SrNi3O6 (C2/m, #12) by r²SCAN+U => formation energy -1.40 eV per atom
LuIrO4 (Cmmm, #65) by r2SCAN meta-GGA => formation energy -2.06 eV per atom
Nb4P3N (P-6m2, #187) by r²SCAN+rVV10 => volume 14.7 Å³ per atom
beryllium molybdate (BeMoO4) (I-4, #82) by r2SCAN meta-GGA => density 2.44 g/cm³, energy above competing phases 13 meV/atom, cohesive energy 5.82 eV/atom
NiSi2Sb (P3m1, #156) by r²SCAN+rVV10 => formation energy -0.22 eV per atom
(103) SrBeI4 surface (I41/a, #88) by r2SCAN meta-GGA => ionization energy 6.37 eV
Cu3SF (P21/m, #11) by r²SCAN+rVV10 => magnetic moment 0.00 μB per atom
CsRe4O12 (Im-3m, #229) by r2SCAN meta-GGA => density 7.97 g/cm³, energy above competing phases 196 meV/atom, cohesive energy 5.47 eV/atom, states at Fermi level 0.27 per eV per atom
antiperovskite Mg3SbN by HSE06 hybrid DFT => calculated band gap 1.43 eV; vs experiment: Mg3SbN (Pm-3m): smallest direct gap 1.3 eV (film, 295 K, optical absorption onset)
Li2AgBi (Pnma, #62) by r²SCAN+D4 => volume 19.3 Å³ per atom; vs experiment: Li2AgBi (F-43m): volume 19.10 Å³/atom (diffraction)
YZn2MoO6 (Pca21, #29) by r2SCAN meta-GGA => formation energy -2.35 eV per atom
Al2V3O6 (C2/m, #12) by r²SCAN+U => bulk modulus 180 GPa
Ca2Au2O3 (P4/mmm, #123) by r2SCAN meta-GGA => volume 15.3 Å³ per atom
Zr2PNO5F6 (I41md, #109) by HSE06 hybrid DFT => calculated band gap 2.85 eV
Ca2Hf7O16 (R-3, #148) by HSE06 hybrid DFT => calculated least direct gap 6.01 eV, calculated band gap with spin-orbit coupling 5.98 eV
Li5N (R-3m, #166) by r2SCAN meta-GGA => volume 16.2 Å³ per atom
Y2TiN2 (P1) by r2SCAN meta-GGA => volume 15.6 Å³ per atom
CoIr2O4 (Fd-3m, #227) by r²SCAN+U => formation energy -0.81 eV per atom
Rh2NbAl (P4/mmm, #123) by the RPA on a reaction (on r²SCAN's orbitals) => energy given off on taking up solid S by the RPA 2.09 eV per S atom
MgFe4O5 (C2/m) by r²SCAN+U => formation energy -1.74 eV per atom
NH4CrCl3 (Pnma, #62) by HSE06 hybrid DFT => calculated least direct gap 1.28 eV
VAsO4 (I41md, #109) by r²SCAN+U => density 5.37 g/cm³, energy above competing phases 22 meV/atom
GaNbWS5 (P3, #143) by r²SCAN+rVV10 (remark: the magnetic order is undecided) => largest atomic moment 0.13 μB, magnetisation 0.00 T, size of the spin polarisation at Fermi level 2 %, lead of parallel spins over the best other order 0.0 meV per magnetic atom
(0001) Sb4Se3 surface (R-3m, #166) by r²SCAN+rVV10 => surface energy 0.19 J/m²
InTi2RuO5 (P21/c, #14) by r²SCAN+U => volume 11.9 Å³ per atom
TaFe4Si (P63mc, #186) by r2SCAN meta-GGA => shear modulus 113 GPa, Young's modulus 286 GPa
GaSiSb (Imm2, #44) by r²SCAN+rVV10 => calculated least direct gap 0.77 eV
SnNb2O5 (Pc, #7) by r²SCAN+rVV10 => formation energy -2.51 eV per atom
Sc3Co3GaGe2 (P-62m, #189) by r2SCAN meta-GGA => bulk modulus 113 GPa
vanadium dioxide(M1), non-spin-polarized by r²SCAN+U => volume 9.7 Å³ per atom; vs experiment: VO2 (P21/c): volume 9.84 Å³/atom (diffraction)
BiPtAlSe4 (C2/m, #12) by r²SCAN+rVV10 => volume 26.1 Å³ per atom
ScZrMn3Co (Amm2) by r2SCAN meta-GGA => shear modulus 59 GPa, Young's modulus 146 GPa